Tb₂CoAl₁₀ (I4/mmm) / PBE / average volume per atom 18.9 Å³ per atom
LaGa₂ (P6/mmm), -0.5% biaxial strain in the (0001) plane / revPBE+D3(BJ) / average volume per atom 23.0 Å³ per atom [experiment: unstrained LaGa2 (P6/mmm): volume 23.72 Å³/atom (293 K, diffraction)]